Calculated properties

L12 TiIr3 (Pm-3m), (111) surface; r2SCAN; E_surf: 2.72 J/m²
Al4LaSr (Immm, No. 71); r2SCAN; density: 3.45 g/cm3; E_coh: 3.72 eV atom⁻¹; density of states at the Fermi energy: 0.533 per eV per atom
CaCsAs (Pnma, No. 62); HSE06; computed minimum direct energy gap: 2.34 eV
beta-PbO (Pbcm, No. 57); HSE06; computed minimum direct energy gap: 3.26 eV [lab value: PbO (P4/nmm): smallest direct gap 2.84 eV (300 K, optical absorption)]
SnAuNa (Pnma, No. 62), (1 1 1) slab; r2SCAN; work function Φ: 3.58 eV
PbSc (Fm-3m, No. 225); r²SCAN+rVV10; ΔHf: -0.32 eV atom⁻¹
MgBa2H6 (P-3m1, No. 164); r2SCAN; ΔHf: -0.57 eV atom⁻¹
Os2CsP2 (I4/mmm, No. 139), (0 0 1) slab, another cut of the same face; PBE; E_surf: 0.52 J/m²
AuSr (Pm-3m, No. 221), (2 1 1) slab; PBE; work function Φ: 2.64 eV
KSrSb (P63/mmc), interstitial H; the study of a defect (r²SCAN+rVV10, against HSE06's band edges); defect formation enthalpy at mid-gap EF under the growth conditions most favourable to the defect: 1.44 eV
SrMnF6 (R-3m); a learned potential, on slabs that it relaxed and DFT didn't; ⟨γ⟩_Wulff (MLIP-relaxed slabs, not DFT-relaxed): 0.39 J/m²; area fraction of the dominant facet family in the Wulff shape (MLIP-relaxed slabs, no DFT relaxation): 74 %; equilibrium crystal shape (ECS) flatness (slabs relaxed by ML potential, not DFT): 1; equilibrium crystal shape (ECS) elongation from MLFF-relaxed slabs without DFT relaxation: 1.83; equilibrium morphology sphericity (slabs optimised by ML potential, not by DFT): 0.86
marcasite-type NiSb2; r2SCAN; cell volume per atom: 21.1 A^3/atom [lab value: volume 19.00 Å³/atom (diffraction)]
CaCN2 (Pnma, No. 62); r2SCAN; magnetization M: 0.00 μ_B/atom
WSe2, doped with 10^20.7 cm⁻³ Ta, grown at 1000 °C with anion share 0.6; VASP (PBEsol with hybrid band edges); log10 of the p-type carrier density in 1/cm³: 20.70; acceptor ionization energy EA: 0.158 eV; solute supersaturation Δμ: -0.0351 eV
ThNi2 (P6/mmm), (10-11) surface, no spin; r²SCAN+rVV10; E_surf: 1.54 J/m²
Tl2MgS2 (Ibam); r²SCAN+rVV10; density: 6.19 g/cm3; E_coh: 3.35 eV atom⁻¹
Si: silicon with 1 C, 1 O, 1 Si and 1 H added, structure f14f3b; our DFT code (PBEsol); energy relative to the starting structure: -2.64 eV
BiTeCl (P63mc, No. 186); r²SCAN+rVV10; cell volume per atom: 33.0 A^3/atom
Sc4O4SeS (P63/mmc, No. 194); r²SCAN+rVV10; density: 4.27 g/cm3; energy relative to the most stable decomposition products: 4 meV per atom; E_coh: 6.74 eV atom⁻¹
GdOCl (P-6m2, No. 187); r2SCAN; magnetization M: 0.00 μ_B/atom
NpSb2 (Cmce); r2SCAN; magnetization M: 0.00 μ_B/atom
AlOBr (Pca21, No. 29); HSE06; computed minimum direct energy gap: 4.38 eV
Al4EuLa (F-43m, No. 216); r2SCAN; density: 5.02 g/cm3; energy relative to the most stable decomposition products: -4 meV per atom; E_coh: 3.91 eV atom⁻¹; density of states at the Fermi energy: 0.52 per eV per atom
Tl3AsSe4 (I-43m, No. 217); HSE06; computed minimum direct energy gap: 1.50 eV